Calculated properties

LiCuCoF6 (Cmm2) by r2SCAN meta-GGA → net magnetic moment μ 0.00 Bohr magnetons per atom
O4 Ti1 V1 (Cmmm), (100) in-plane biaxial strain of +2.4%, no out-of-plane cell relaxation by DFT (PBEsol) → net magnetic moment μ 0.17 Bohr magnetons per atom
MnFeP8 (Cc) by DFT (PBE) → net magnetic moment μ 0.10 Bohr magnetons per atom
Co1 Mn1 (Pm-3m), biaxial ε∥ = +3%, (111) plane by SCAN → net magnetic moment μ 2.09 Bohr magnetons per atom
CrTiCN (R3m), +2% biaxial strain in the (0001) plane, other dimensions held by DFT (PBEsol) (remark: not the ground state) → net magnetic moment μ 0.47 Bohr magnetons per atom
Ni4Zn (R-3m), -2.4% uniaxial strain along [0001] by DFT (PBE) → net magnetic moment μ 0.33 Bohr magnetons per atom
Cl2 Fe1 (C2/m), cell parameters taken from MnCl2 by r2SCAN+rVV10 → net magnetic moment μ 0.00 Bohr magnetons per atom; vs measured: unstrained Cl2 Fe1 (R-3m): saturation moment per atom 1.467 μB (single crystal, in a saturating field, 4.2 K, saturation magnetisation above the metamagnetic transition)
Fe3Co2Pt (Imma), +0.5% biaxial strain in the (001) plane by DFT (PBE) → net magnetic moment μ 2.03 Bohr magnetons per atom
F4 In1 Ti1 (P-43m) by LDA+U → net magnetic moment μ 0.17 Bohr magnetons per atom
S2 Se2 Sn1 V1 (P-3m1) by WC → net magnetic moment μ 0.19 Bohr magnetons per atom
Nb1 O8 Ti2 V1 (Immm), biaxial ε∥ = -2.4%, (010) plane by DFT (PBE) → net magnetic moment μ 0.16 Bohr magnetons per atom
Ni7 Si2 V6 (Fd-3m) by DFT (PBE) → net magnetic moment μ 0.09 Bohr magnetons per atom
Li1 Ni1 O2 (P4/mmm), cell parameters taken from LiTiO2 by LDA+U (remark: doubtful) → net magnetic moment μ 0.26 Bohr magnetons per atom
Br1 Cl1 Fe1, two-dimensional crystal by PBE+U → net magnetic moment μ 1.33 Bohr magnetons per atom
Cl6 Fe1 Sc1, two-dimensional crystal, biaxial in-plane strain ε = +1% by HSE06 hybrid DFT → net magnetic moment μ 0.62 Bohr magnetons per atom
Co2 Mn1 Ti1 (Fm-3m) by DFT-LDA → net magnetic moment μ 1.20 Bohr magnetons per atom